At the AM05 level, rhombohedral NiAg in R-3m (remark: doubtful) shows a magnetic moment of 0.2 μB/atom. At the TM level, LiInC in F-43m shows an atomic volume of 13 Å³ per atom. At the DFT-PBEsol level, rhombohedral CsRbK2CuAs2 in R3m shows a formation enthalpy of -0.3 eV per atom. According to revTPSS, orthorhombic WMo2 in Fmmm (on the lattice of NbMo2) has a DOS within ~0.2 eV of EF of 0.582 states/eV per atom and an average electron speed at the Fermi level of 6.953 10⁵ m/s. According to DFT-PBEsol, orthorhombic GaAl2P3 in Imm2 has an atomic volume of 20 Å³ per atom. According to PET-OMAD-S (machine-learned potential), L21 ZrCu2In (remark: without LO-TO splitting) has a top zone-centre optical mode of 191 cm⁻¹. According to SCAN+rVV10, tetragonal Ni2CuSn in I4/mmm (-2% biaxial strain in the (001) plane) has an atomic volume of 13 Å³ per atom. In experiments on unstrained Ni2CuSn (Fm-3m), the volume is 13.05 Å³/atom (diffraction). At the hybrid DFT (HSE06) level, trigonal GaAl2NP2 in P3m1 (+0.5% biaxial strain in the (0001) plane) shows an atomic volume of 17 Å³ per atom.